Calculated properties

PBEsol gives HgIn [R3̄m, #166] (+2.4% biaxial strain in the (0001) plane, other dimensions held) a frequency of the lowest Γ-point optical mode (negative values denote imaginary frequencies) of 60.17 cm⁻¹.
mBJ predicts that LaLiO₆Ti₂ [I4̄2m, #121] (at 6 GPa) has a calculated energy band gap of 3.11 eV.
r2SCAN+D3(BJ) predicts that β′-AgZn (+1% uniaxial strain along [111]) has a D(E) averaged from about 0.2 eV below to about 0.2 eV above EF of 0.240 states/eV per atom and a ⟨vF⟩ of 14.58 10⁵ m/s.
PBE predicts that C₂PbSi [R3m, #160] (on the lattice of SnSiC2) has a bulk modulus K of 183 GPa.
MACE-MPA-0 (machine-learned potential) predicts that CoCuNi₂ [P2/m, #10] (-3.6% biaxial strain in the (010) plane, other dimensions held) has a total energy per atom referenced to zero strain of 45.34 meV per atom and an avg. in-plane stress (+ = tension) of -20.10 GPa.
PBEsol predicts that As₂Ga₄InSb₃ [I4̄m2, #119] (remark: doubtful) has an elastic tensor component C44 of 36.89 GPa, an isotropic Poisson ratio (VRH) of 0.279, a hardness (Vickers, empirical estimate) of 4.285 GPa, a polycrystalline longitudinal sound velocity of 4.089 km/s, a transverse elastic wave velocity in the polycrystal of 2.265 km/s and a ΘD (elastic) of 249.5 K.
SevenNet-l3i5 (machine-learned potential) predicts that ordered In₀.₄Ga₀.₆Sb [R3m, #160] (-1% biaxial strain in the (0001) plane) has a total energy per atom referenced to zero strain of 1.271 meV per atom and an avg. in-plane stress (+ = tension) of -0.620 GPa.
HSE06@PBE predicts that Al₂BaO₆Sn [R32, #155] has a calculated minimum direct energy gap of 1.720 eV.
PBEsol predicts that In4AlSb5 [Imm2] (at 0.5 GPa) has a longest In–neighbour distance in the first coordination sphere of 2.818 Å and a dilatation ΔV/V of -1.153 %.
PET-OMat-S (machine-learned potential) predicts that Al₅Co₂Pt₃ [C2/m, #12] has an E_form of -0.80 eV per atom.
LDA gives a two-dimensional (2D) nanosheet of BiBrInP (+2% biaxial strain in its plane) a frequency of the lowest Γ-point optical mode (negative values denote imaginary frequencies) of 61.29 cm⁻¹.
PET-OMAD-S+D3(BJ) (machine-learned potential) predicts that Ge₂N₄Si [Pm, #6] has a mean atomic volume of 11.6 A^3/atom.
PBEsol predicts that MgGeN2 [R-3m] has a low-frequency dielectric constant of 21.9.
LDA gives N₃NbTiZr [I4mm, #107] a D(E) averaged from about 0.2 eV below to about 0.2 eV above EF of 0.434 states/eV per atom.
PET-OMat-S (machine-learned potential) gives SnSi7 [R3m] a mean atomic volume of 22.1 A^3/atom.
MACE-MPA-0 (machine-learned potential) gives N₃Nb₂Ta [P3̄m1, #164] (at 7.5 GPa) (remark: doubtful: it relaxed to a cell whose proportions differ from the given one's by over 8%) a mean atomic volume of 10.8 A^3/atom.
PET-OMat-S (machine-learned potential) gives ScCo3P2 [P6/mmm] (+3.6% shear strain between [1-100] and [0001]) a total energy per atom referenced to zero strain of 3.826 meV per atom and a shear stress component of 2.662 GPa.
r2SCAN gives BiGaO₃ [P6₃/mmc, #194] (at 3 GPa) a calculated minimum direct energy gap of 2.197 eV.
PBE gives O₆Pb₂TiZr [P4/mmm, #123] an E_form of -2.37 eV per atom.
MACE-MPA-0 (machine-learned potential) gives CaMgO₃Zn [P3m1, #156] (remark: without LO-TO splitting) a highest Γ-point phonon frequency of 547 cm⁻¹.
PBEsol gives PSbScTa [P6̄m2, #187] (-1.2% uniaxial strain along [0001]) a mean atomic volume of 19.5 A^3/atom.
r2SCAN gives elpasolite AlH₆LiNa₂ an electron effective mass of 0.53 m0.
PBE gives rock-salt LaSb [Fm3̄m, #225] (-2% biaxial strain in the (001) plane) a frequency of the lowest Γ-point optical mode (negative values denote imaginary frequencies) of 109.3 cm⁻¹.
In experiments on Mo3Ga (A15, Pm-3n) at ambient pressure, a = 4.944 Å. PBE gives A15 Mo3Ga [Pm-3n] (at 1.5 GPa) an a-axis lattice constant of 4.954 Å, a density of 9.770 g/cm^3, a mean nearest-neighbor separation of 2.550 Å, a minimum first-shell distance around Ga of 2.769 Å, a longest Ga–neighbour distance in the first coordination sphere of 2.769 Å and a dilatation ΔV/V of -0.650 %.
GW (G₀W₀@PBE) predicts that ordered WSe₁.₅S₀.₅ [Cm, #8] (+1.5% biaxial strain in the (100) plane) has a calculated minimum direct energy gap of 1.803 eV.
LDA predicts that MoNbS₄ [P6̄m2, #187] has a mean atomic volume of 17.5 A^3/atom.
PBE predicts that YCo2Ge2 [I4/mmm] has a D(E) averaged from about 0.2 eV below to about 0.2 eV above EF of 0.672 states/eV per atom.
HSEsol predicts that AsMn₃Sn [R3̄m, #166] (remark: not the ground state) has a calculated energy band gap of 0.00 eV.
LDA predicts that AlInO₃ [R3̄c, #167] has an electron effective mass of 0.30 m0.
PBEsol predicts that CaNb₂O₆Sr [P4/mmm, #123] has a mean atomic volume of 12.8 A^3/atom.
Experiment gives BN (F-43m) a volume of 5.91 Å³/atom (diffraction). r2SCAN+D3(BJ) predicts that BN [F4̄3m, #216] has a mean atomic volume of 5.8 A^3/atom.
GLLB-SC gives Ge₄S₂SeTe [Pm, #6] (+2% biaxial strain in the (001) plane, other dimensions held) an electron effective mass of 0.27 m0.